DFT results

In2AlP2Sb (space group Imm2) was studied in DFT (PBEsol), where its computed smallest direct gap equals 0.291 eV.
Within HSE06@PBE, InGa2As3 (space group Imm2) (1 GPa) is found to have a computed smallest direct gap of 0.905 eV.
GaB2N2P (space group Cm) was studied in HSE06@PBE, where its computed smallest direct gap equals 2.226 eV.
TiSiN2O (space group Cc) (+1% uniaxial strain along [001], other dimensions held) was studied in PBE+rVV10L, where its computed smallest direct gap equals 2.465 eV.
BaPbZr2O6 (space group Pmm2) (uniaxially strained by -1% along [010]) was studied in DFT (r2SCAN), where its computed smallest direct gap equals 4.159 eV.
La2LuNbO7 (space group Ama2) was studied in DFT (r2SCAN), where its computed smallest direct gap equals 3.392 eV.
In the lab, AlGaO3 (alloy, R-3c) shows a band gap of 6.45 eV (film, XPS energy-loss onset). Within r2SCAN+rVV10, AlGaO3 (space group Pnma) (constrained to the ScGaO3 lattice) is found to have a computed smallest direct gap of 2.559 eV.
In experiments on ZnSnO3 (R-3), the optical gap is 3.7 eV (at an unstated temperature, by optical absorption). Within revPBE, ZnSnO3 (space group R32) (started as R3) is found to have a computed smallest direct gap of 1.366 eV.
Within HSE06@PBE, an ultrathin sheet of W2MoS6 is found to have a computed smallest direct gap of 2.470 eV.
YScO3 (space group I4/mcm) was studied in WC, where its computed smallest direct gap equals 2.957 eV.
SiZr2GeO8 (space group Pmm2) (at 0.5 GPa) was studied in DFT (r2SCAN), where its computed smallest direct gap equals 2.193 eV.
Within MS2, MgCdW2O8 (space group P2) is found to have a computed smallest direct gap of 3.341 eV.
Within GW (G0W0 from PBEsol), ScGaAs2 (space group P3m1) (4 GPa) is found to have a computed smallest direct gap of 1.609 eV.
SnSSe (space group P3m1) (+2.4% biaxial strain in the (0001) plane) was studied in DFT-LDA, where its computed smallest direct gap equals 0.560 eV.
B6N5P (space group R3) was studied in GFN1-xTB (tight binding), where its computed smallest direct gap equals 6.397 eV.
Sc2AlBN4 (space group P3m1) (8 GPa) was studied in DFT (PBE), where its computed smallest direct gap equals 2.487 eV.